According to rev-vdW-DF2, a nickel dopant on a silver site in α′-Ag3In (1 in 24) (remark: doubtful) has a density of states N(E) averaged over approximately E_F ± 0.4 eV of 0.350 states/eV per atom. According to PBEsol, a (1 1 0)-oriented surface of Al3CoIrRh (P4mm) (6.2 Å film) has a surface energy of 2.28 J m-2. At the HSE06 level, AsF5Fr2O (I4mm) shows an electron effective mass of 0.56 mₑ. At the HSE06 level, an iron dopant on a tantalum site in TaSi2 (tantalum disilicide) (P3_112) (1 in 9) shows a density of states N(E) averaged over approximately E_F ± 0.4 eV of 0.212 states/eV per atom. In the lab, Co2LaP2 (I4/mmm) shows a = 3.814, c = 11.041 Å (tetragonal layered ThCr2Si2-type, powder, diffraction). According to PBEsol, ThCr2Si2-type Co2LaP2 (I4/mmm) has a lattice constant a of 3.727 Å and a c-axis lattice parameter of 11.07 Å. At the mBEEF level, a (0 0 1)-oriented surface of Ag3Al (C2/c) (11.7 Å film) (remark: doubtful: it includes the strain energy of another functional's geometry) shows a surface energy of 0.79 J m-2. According to r²SCAN+rVV10, Al5Co2PtRu2 (P4mm) has a density of states N(E) averaged over approximately E_F ± 0.4 eV of 0.411 states/eV per atom, a spin polarization near E_F of 2.63 % and a maximum spin magnetic moment on a single atom of 0.644 μB. According to PBEsol, GaScY (P4/nmm) (remark: without LO-TO splitting) has a highest phonon wavenumber at q = 0 (without LO–TO splitting) of 244 1/cm. According to LDA, a (1 0 0)-oriented surface of ordered SrS0.8Se0.2 (C2/m) (6.1 Å film) (remark: doubtful: it includes the strain energy of another functional's geometry) has a surface energy of 1.33 J m-2. At the SG4 level, Cu5PdZn6 (Cmmm) shows a density of states N(E) averaged over approximately E_F ± 0.4 eV of 0.279 states/eV per atom. According to r²SCAN+SOC, a bromine dopant on a selenium site in AlC2Hf4Se (P-6m2) (1 in 4) has a density of states N(E) averaged over approximately E_F ± 0.4 eV of 0.242 states/eV per atom. At the PBEsol level, FeCo2Pd2 (P-1) shows a calculated band gap of 0.00 eV. At the r2SCAN level, a titanium dopant on a lanthanum site in lanthanum stannate pyrochlore (1 in 8) shows a lattice constant a of 10.67 Å, an average distance from the dopant site to its 8 nearest neighbors of 2.510 Å and a change in average atomic volume of -1.560 %. At the HSE12s level, the (10-10) surface of Nb2IrCo3 (P63/mmc) (4.1 Å film) (remark: doubtful: the cells may be in different spin or electronic states, so their differences needn't come from the stated change) shows a density of states N(E) averaged over approximately E_F ± 0.2 eV of 0.548 states/eV per atom. At the PBEsol level, a tungsten dopant on a vanadium site in C5Hf2Nb2V (R3m) (1 in 4) shows a density of states N(E) averaged over approximately E_F ± 0.4 eV of 0.312 states/eV per atom. According to rev-vdW-DF2, a 2D sheet of BiSSbTe2 (Cm) (1 layer) (remark: doubtful) has an IP of 5.28 eV.